Simulation summary

According to HSE12s, Hf2MoPb [P4/mmm] has an electronic density of states near the Fermi level (within about 0.2 eV) of 0.323 states/eV per atom and an average Fermi velocity of 5.498 10⁵ m/s.
According to HISS, FePd8Cu2 [C2/m] has an electronic density of states near the Fermi level (within about 0.4 eV) of 0.344 states/eV per atom, an electron spin polarization in an energy window around EF of -48.47 % and a max. atomic spin moment ms of 3.644 μB.
According to HSE12s, YCoC [P42/mmc] has an electronic density of states near the Fermi level (within about 0.2 eV) of 0.207 states/eV per atom, an electron spin polarization in an energy window around EF of -46.54 % and a max. atomic spin moment ms of 2.233 μB.
At the HSE06 hybrid DFT level, CaTi2O5 [P-1] (lattice parameters set to CaGe2O5 values) shows an onset of the high-absorption region (α ≥ 10/μm) of 5.001 eV, an optical reflectance for 589 nm light of 13.46 %, a 589 nm refractive index of 2.159, an Im(ñ) at 589 nm of 0.000, a 193 nm refractive index of 2.308 and an Im(ñ) at 193 nm of 0.873.
According to r²SCAN+rVV10, Sn2W2S3Se5 [P3m1] has an average volume per atom of 22.4 Å3/atom.
According to rVV10, C2CdN2 [P42/mnm] has an orientationally averaged effective hole mass (harmonic average) of 1.115 m_0.
According to r²SCAN+D3(BJ), BF2 [P21/c] (at 1 GPa) has a calculated minimum direct band gap of 5.678 eV.
According to r2SCAN meta-GGA, CoFe6Ni7 [P4/mmm] (1.5 GPa) has an electronic density of states near the Fermi level (within about 0.4 eV) of 0.662 states/eV per atom, an electron spin polarization in an energy window around EF of -59.86 % and a max. atomic spin moment ms of 2.929 μB.
At the r2SCAN meta-GGA level, NbIr2Co [Ama2] shows an electronic density of states near the Fermi level (within about 0.2 eV) of 0.556 states/eV per atom and a relative energy vs. the Cmcm polymorph of 22.21 meV per atom.
At the r2SCAN meta-GGA level, NpCuPO [P4/nmm] (uniaxial [001] strain of +1.6%) shows a net magnetization of 0.77 μB per atom.
According to DFT (PBEsol), FeCoB2 [Amm2] has a maximum first-shell bond length around cobalt of 2.115 Å.
At the DFT (PBEsol) level, Rh5MgAl4 [P4/mmm] shows a calculated E_gap of 0.00 eV.
According to HSE06 hybrid DFT, YGaBr6 [Fm-3m] has a calculated minimum direct band gap of 1.991 eV.
According to r2SCAN meta-GGA, CsRbOsCl4Br2 [I-4m2] has an average volume per atom of 30.7 Å3/atom.
According to PET-MAD-S 1.6 (machine-learned potential), Ca4Mg4Si3Ge [I4mm] (+1% biaxial strain in the (001) plane) has an average volume per atom of 23.7 Å3/atom.
According to r2SCAN meta-GGA, BeZnSn2As4 [I-42m] has a calculated E_gap of 0.47 eV.
At the DFT (PBEsol) level, Y2HfScZn12 [P-6m2] shows an electronic density of states near the Fermi level (within about 0.4 eV) of 0.444 states/eV per atom.
At the mBEEF level, NdPd2Sn2 [I4/mmm] shows a ΔEf of -0.83 eV/atom.
At the HISS level, Nb5MnIr4 [P4/mmm] shows a calculated E_gap of 0.00 eV.
At the DFT (PBEsol) level, Fe7Al [I4/mmm] ((001) in-plane biaxial strain of +1.2%) shows a cell length a of 4.003 Å, a c of 11.16 Å, a density of 7.757 g/cm^3, a mean nearest-neighbor separation of 2.418 Å, a minimum distance from Fe to its nearest neighbors of 2.400 Å and a maximum first-shell bond length around iron of 2.904 Å.
According to HSE06 hybrid DFT, monoclinic wolframite-type copper tungstate [P2/c] (remark: not the ground state) has an average volume per atom of 11.0 Å3/atom. In experiments on CuWO4 (P-1), the volume is 11.02 Å³/atom (diffraction).
At the r2SCAN meta-GGA level, CaWMnP2 [I-4m2] (uniaxial [100] strain of +2%) shows an electronic density of states near the Fermi level (within about 0.2 eV) of 0.529 states/eV per atom, an electron spin polarization in an energy window around EF of 5.89 % and a max. atomic spin moment ms of 3.202 μB.
At the SevenNet-l3i5 (machine-learned potential) level, Hf2Ni2Au [P4/mbm] shows a shear modulus (VRH average) of 45.74 GPa, a Young's modulus (Voigt–Reuss–Hill average) of 125.4 GPa, a C11 of 218.5 GPa, a C12 of 140.6 GPa, a C13 of 131.0 GPa and a C33 of 211.0 GPa.
According to r2SCAN meta-GGA, Ca2SnPbAsP [P4mm] ((001) in-plane biaxial strain of +1%) has an average volume per atom of 27.7 Å3/atom.